1. NiSi, (100) film, thickness: approx. 10 Å: LDA work function φ 5.0 eV
2. monoclinic S (C2, #5): LDA (remark: doubtful: it relaxed to a cell whose proportions differ from the given one's by over 8%) cell volume per atom 21 Å^3/atom [observed: S (Fddd): volume 25.52 Å³/atom (diffraction)]
3. berndtite (SnS2) (P-3m1, #164), sheet, layer count 1: r2SCAN+rVV10 VBM depth below vacuum 7.1 eV [observed: SnS2 (P-3m1): ionisation energy 6.54 eV]
4. (100)-oriented tetragonal ordered Si1.5Ge0.5C surface (I-4m2, #119), 8.1 Å thin film: PBEsol average nearest-neighbor distance 1.955 angstrom, film thickness measured between the outermost atomic centers 8.037 angstrom, minimum nearest-neighbour distance 1.810 angstrom
5. (11-20)-oriented rhombohedral ordered Mg2Si0.5Ge0.5 surface (R-3m, #166), 11.2 Å thin film: PBEsol γ_surf 0.9 J m⁻²
6. (001)-oriented B27 TiSi surface, 10.0 Å thin film: PBE work function φ 4.1 eV
7. trigonal ScAlB2N4 (P3m1, #156): PBEsol (remark: doubtful: the cell and its end members may not have kept one structure) ΔH_mix relative to AlBN2 (P3m1) and ScBN2 (P3m1) 21.74 meV atom⁻¹
8. AlBP2, sheet: PBEsol (remark: doubtful: the cell and its end members may not have kept one structure) enthalpy of mixing from the two-dimensional end members BP and AlP of the same structure type 203.1 meV atom⁻¹